2H-AgGaO2 (P63/mmc)
functional: HSE06
atomic volume: 12.1 Å³ per atom
measured: AgGaO2 (Pna21): volume 13.59 Å³/atom (293 K, diffraction)

hexagonal TiNiIn (P63/mmc)
functional: MACE-MPA-0 (machine-learned potential)
elastic constant C44: 33.89 GPa
highest Γ-point phonon frequency of the simulation cell: 225.2 cm^-1
VRH Poisson's ratio: 0.356
polycrystalline longitudinal sound velocity: 4.804 km s⁻¹
speed of sound (shear waves, polycrystal): 2.268 km s⁻¹
Debye temperature from elastic constants: 303.2 K

YbPdPtPb (P4/mmm), 2 + 2 superlattice
functional: PBEsol
remark: doubtful: two programs disagree under PBEsol
electronic density of states near the Fermi level (within about 0.4 eV): 0.441 states/eV per atom

monoclinic HfTiCSi (Pm)
functional: r²SCAN
average distance between Ti and its 2 nearest neighbours: 2.152 angstrom